Computed values

| formula | space group | case | functional | remark | highest zone-center phonon [cm⁻¹] | experiment |
|---|---|---|---|---|---|---|
| MgZnHg2S4 | I-42m, No. 121 | on the lattice of MgCdHg2S4 | HSE | without LO-TO splitting | 291 | - |
| Ti2VAg | P42/mmc | - | r²SCAN | without LO-TO splitting | 335 | - |
| WC-type MoP | - | +2% biaxial strain in the (11-20) plane | PET-OMat-S (machine-learned potential) | without LO-TO splitting | 383 | unstrained MoP (P-6m2): highest zone-centre phonon = 409 cm⁻¹ (single crystal, Raman at room temperature) |
| ordered Ba0.5Sr0.5Te | R-3m, No. 166 | +1.5% uniaxial strain along [11-20] | PBEsol+D3 | without LO-TO splitting | 139 | - |
| Ti2W3 | R-3m, No. 166 | +3% biaxial strain in the (0001) plane | HSE | without LO-TO splitting | 279 | - |
| ZrNi2P2 | I4/mmm | - | CHGNet 0.3.0 (machine-learned potential) | without LO-TO splitting | 321 | - |
| MgHf2B6 | P6/mmm, No. 191 | - | PET-MAD-S 1.6 (machine-learned potential) | without LO-TO splitting | 679 | - |
| Ni2GeO4 | Fd-3m, No. 227 | +2% biaxial strain in the (001) plane | PBEsol0 | without LO-TO splitting | 769 | - |
| TaNbMn | Imma | - | MACE-MPA-0 (machine-learned potential) | without LO-TO splitting | 327 | - |
| BaCaBeSb2 | Cmc2_1, No. 36 | at 1 GPa | r²SCAN | without LO-TO splitting | 369 | - |
| ZnCdGa4O8 | C2/m, No. 12 | +1.2% shear strain between [001] and [010] | GGA-PBEsol | without LO-TO splitting | 676 | - |
| Mn5Ge | P-3m1, No. 164 | - | r²SCAN | without LO-TO splitting | 266 | - |